Simulation summary

Crystal  Symmetry  System  measured  Functional  CBM depth below vacuum [eV]
Al2TeSe  -  isolated sheet  -  r2SCAN  3.6
HgP4(010) surface  P2_1/c  10.4 Å thick layer  -  LDA  4.7
phenacite-type germanium nitride(0001) surface  -  6.2 Å thick layer  -  HSE06@PBE  4.9
InGaAlAs3  -  (11-20) slab, thickness: approx. 8 Å, indexing: ordered cell, substitution: Sb for outermost As  -  HSE06@PBE  3.7
β-GaSe  P63/mmc  sheet, 4 layers  GaSe (phase not stated): electron affinity = 3.35 eV  MS2  3.9
B3 aluminum antimonide(110) surface  -  4.4 Å thick layer  electron affinity = 3.65 eV (single crystal, (110) face, photoelectric threshold minus gap)  r2SCAN+D3(BJ)  3.7
zinc germanium nitride(11-20) surface  R3m  4.8 Å thick layer  -  PBEsol  5.1
SrCd2P2(0001) surface  P-3m1  22.0 Å thick layer  -  PW91  3.4
α-germanium selenide  Pnma  isolated sheet, 2-layer  GeSe (Pnma): electron affinity = 4.27 eV (ionisation energy less the band gap)  LDA  3.9
Ta2O5  Cmmm  (010) surface, 13.0 Å film  Ta2O5 (phase not stated): electron affinity = 3.3 eV  PBE  4.5
chromium silicon telluride  R-3  isolated sheet, 2-layer  -  LDA  4.7
tin dioxide(0001) surface  P3_221  12.8 Å thick layer  SnO2 (P42/mnm): electron affinity = 5 eV  r2SCAN  5.8